HSE06 hybrid DFT gives NaTlS (space group P3m1) an energy of formation of -0.70 eV/atom. PBEsol0 predicts that B3 ZnO (-2.4% [001] uniaxial strain) (remark: without LO-TO splitting) has a top optical phonon of 415 cm-1. When ZnO (P63mc) is measured, the highest zone-centre phonon is 552 cm⁻¹ (the silent B1 mode, at 10 K, by inelastic neutron scattering, on a single crystal). PET-OMat-S (machine-learned potential) predicts that CaScCuTe3 (space group P21/m) (remark: without LO-TO splitting) has a top optical phonon of 229 cm-1. DFT-LDA gives CsZn4BiAs2 (space group P4/mmm) a volume of 23.6 Å³/atom. optB88-vdW predicts that L12 YAl3 has a volume of 19.7 Å³/atom. DFT (PBEsol) gives HfNb2Mo (space group P4/mmm) (+3% shear strain between [001] and [100]) a density of states within about 0.2 eV of the Fermi level of 1.195 states/eV per atom, a mean Fermi velocity of 4.284 10⁵ m/s, an energy relative to the unstrained cell of 1.986 meV/atom and a shear stress of 1.173 GPa. rVV10 predicts that Zr3S3SeTe2 (space group Cm) (-3% biaxial strain parallel to (001)) has a lowest optical phonon at the zone centre (negative if imaginary) of 34.61 cm⁻¹. DFT (PBEsol) predicts that LuCuS2 (space group P-421m) has a calculated band gap of 1.11 eV. HSE06 hybrid DFT gives V4InAlC2 (space group P-6m2) a density of states within about 0.2 eV of the Fermi level of 0.438 states/eV per atom. DFT (PBEsol) gives Ti3SnO8 (space group Immm) (remark: doubtful: the cell and its end members may not have kept one structure) an energy of mixing from TiO2 and SnO2 in the P42/mnm structure of 28.54 meV/atom. rMS-RPBEl gives ordered Cs0.5Rb0.5S (space group Imm2) an energy of formation of -0.94 eV/atom. r2SCAN meta-GGA gives In2Al3As3P2 (space group Imm2) (P = 8 GPa) (remark: without LO-TO splitting) a top optical phonon of 456 cm-1. optB88-vdW predicts that Pt2Cu3Al3 (space group P-62m) has an energy of formation of -0.55 eV/atom. DFT (PBEsol) gives KNaLiSb (space group R3m) (remark: without LO-TO splitting) a top optical phonon of 305 cm-1. TPSS predicts that Mg2PdNi (space group P4/mmm) (remark: doubtful) has a mean Fermi velocity of 6.043 10⁵ m/s. PET-OMat-S (machine-learned potential) gives Be2Cd4SeTe5 (space group P3m1) a shear modulus (Hill average) of 15.31 GPa, a Young's modulus (Hill average) of 40.74 GPa, an elastic constant C11 of 58.76 GPa, an elastic constant C12 of 26.01 GPa, an elastic constant C13 of 28.03 GPa and an elastic constant C33 of 82.81 GPa.